DFT results

HSE run on Pb3S2Te in P-1, triclinic finished: theoretical largest energy gap near the Fermi level = 1.012 eV, theoretical energy gap between occupied and unoccupied states = 1.012 eV
GGA-PBEsol run on Li5CrCl8 in Cmmm, orthorhombic, neutral Va_Li defect (site 2 of 2), 28-atom cell finished: theoretical largest energy gap near the Fermi level = 1.877 eV, theoretical energy gap between occupied and unoccupied states = 0.000 eV
DSH run on In4AlSb5 in I-4, tetragonal finished: theoretical largest energy gap near the Fermi level = 0.812 eV, theoretical energy gap between occupied and unoccupied states = 0.812 eV
r2SCAN+D3(BJ) run on Cs2IrPdO6 in P-3m1, trigonal (remark: not the ground state) finished: theoretical largest energy gap near the Fermi level = 0.701 eV, theoretical energy gap between occupied and unoccupied states = 0.701 eV
HSE run on Ra2YOsO6 in Fm-3m, cubic (remark: not the ground state) finished: theoretical largest energy gap near the Fermi level = 1.815 eV, theoretical energy gap between occupied and unoccupied states = 1.815 eV, maximum site-projected spin moment = 2.183 μB
HSE03 run on MgV2O2F8, neutral Va_F defect (site 2 of 3) in a sheet, 26-atom cell finished: theoretical largest energy gap near the Fermi level = 3.188 eV, theoretical energy gap between occupied and unoccupied states = 0.256 eV, total spin moment ms of the cell = 1 μB, maximum site-projected spin moment = 0.430 μB
HISS run on CdIn4P4S in R3m, Ge substituting for In (site 4 of 4), 1 in 16 (remark: doubtful) finished: theoretical largest energy gap near the Fermi level = 1.140 eV, total spin moment ms of the cell = 0.250 μB, maximum site-projected spin moment = 0.037 μB
HSE run on KNbO3 in P4mm, Eu substituting for K, 25% Eu finished: theoretical largest energy gap near the Fermi level = 2.375 eV, theoretical energy gap between occupied and unoccupied states = 0.000 eV
r2SCANh run on CsCdZn3As3 in Pmm2, orthorhombic, neutral Va_As defect (next to 2 Cd and 2 Zn), 32-atom cell finished: theoretical largest energy gap near the Fermi level = 0.512 eV, theoretical energy gap between occupied and unoccupied states = 0.000 eV
LDA run on Li2BaSrSb2 in P-3m1, trigonal finished: theoretical largest energy gap near the Fermi level = 0.618 eV, theoretical energy gap between occupied and unoccupied states = 0.618 eV
HSE run on NaHClBr in Cm, Te substituting for Br, 1 in 9 finished: theoretical largest energy gap near the Fermi level = 2.772 eV, theoretical energy gap between occupied and unoccupied states = 1.838 eV, total spin moment ms of the cell = 1 μB, maximum site-projected spin moment = 0.606 μB
GGA-PBEsol run on β-gallium(III) oxide, Ca_Ga defect (4-fold site), 1 in 12 finished: theoretical largest energy gap near the Fermi level = 2.217 eV, theoretical energy gap between occupied and unoccupied states = 0.000 eV [measured: undoped Ga2O3 (C2/m): band gap 4.9 eV (direct)]
GGA-PBEsol run on LiTlSSe in I212121, orthorhombic, neutral Va_S defect, 32-atom cell finished: theoretical largest energy gap near the Fermi level = 0.940 eV, theoretical energy gap between occupied and unoccupied states = 0.940 eV
HSE run on Ca3SiO in Imma, orthorhombic, C_Si defect, 1 in 6 finished: theoretical largest energy gap near the Fermi level = 1.109 eV, theoretical energy gap between occupied and unoccupied states = 1.109 eV [measured: undoped Ca3SiO (Imma): band gap 0.87 eV (powder, diffuse reflectance)]
HSE run on magnesium aluminate in Cmcm, orthorhombic, Cd_Al defect, 1 in 20 finished: theoretical largest energy gap near the Fermi level = 5.432 eV, theoretical energy gap between occupied and unoccupied states = 1.192 eV, total spin moment ms of the cell = 1 μB, maximum site-projected spin moment = 0.395 μB
DSH run on GeSiN2O in Pc, monoclinic finished: theoretical largest energy gap near the Fermi level = 5.785 eV, theoretical energy gap between occupied and unoccupied states = 5.785 eV